First-principles data

PBE predicts that Zr2TaNbN4 [P-6m2] (+1.5% biaxial strain in the (11-20) plane) has an electronic DOS in a window of about ±0.2 eV centered on the Fermi energy of 0.383 states/eV per atom, an energy relative to the unstrained structure of 8.758 meV atom⁻¹ and a mean in-plane stress σ$_∥$ (positive = tensile) of 8.353 GPa.
SevenNet-l3i5 (machine-learned potential) predicts that NiSi2 [Fm-3m] (+0.75% shear strain between [001] and [110]) has a wavenumber of the lowest-lying optical phonon at the Brillouin zone centre (negative if imaginary) of 262.5 cm-1.
PET-MAD-S 1.6 (machine-learned potential) predicts that delta′-dititanium nitride (-1.6% biaxial strain in the (001) plane) has an atomic volume of 12.3 Å^3/atom. Experimentally, unstrained Ti2N (I41/amd) has a volume of 12.58 Å³/atom (diffraction).
r²SCAN predicts that HfZrO$_4$ (hafnium zirconate) [R$\bar{3}$m] has a wavenumber of the lowest-lying optical phonon at the Brillouin zone centre (negative if imaginary) of 106.9 cm-1.